formula & symmetry & system & functional & result & experimental value \\
\hline
Al3CuY3Ge2 & P31m, #157 & neutral missing aluminum atom, pure-element reservoirs, 27-atom supercell & r²SCAN & formation energy 1.51 eV & - \\
AlPtCa (010) & Pbcm, #57 & film thickness 3.8 Å & HSE & density of states within about 0.2 eV of the Fermi level 0.506 states/eV per atom & - \\
Ga2Ir2FeTi2Mg & P-4m2, #115 & neutral antisite titanium on the iridium sublattice (8-fold site), supercell of 32 atoms & GGA-PBEsol & density of states within about 0.4 eV of the Fermi level 0.594 states/eV per atom; spin polarisation near the Fermi level -7.78 %; net spin moment of the cell 1.121 μB; largest spin moment on one atom 0.621 μB & - \\
YRbS2 & R-3m, #166 & substitutional cesium on the rubidium site, sublattice concentration 1/7 & r²SCAN & calculated widest gap near the Fermi level 2.715 eV; calculated gap between filled and empty levels 2.715 eV & YRbS2 (R-3m): band gap 4.04 eV (doped, band edge in photoluminescence excitation) \\
Ga2V2O7 & C2/m & - & r²SCAN & lattice constant a 6.039 Å; lattice constant b 8.481 Å; lattice constant c 5.043 Å; density 4.622 g/cm³; mean distance to the nearest neighbour 1.813 Å; β of the conventional cell 100.6 ° & - \\
L10 NiFe & P4/mmm & Nb substituting for Fe, 1 in 16 & GGA-PBEsol & substitution energy -0.31 eV & - \\
Cu4Y3Si2 & C2/m, #12 & - & HSE & density of states within about 0.2 eV of the Fermi level 0.302 states/eV per atom & - \\
La3PSe2 (010) & C2/m, #12 & film thickness 19.1 Å & r²SCAN & work function 2.43 eV & - \\